ZnS2O6·6H2O (P-1): calculated and measured properties

Volume
- experiment: 10.69 Å³/atom (diffraction)
- calculated, r2SCAN+rVV10: 10.2 Å³/atom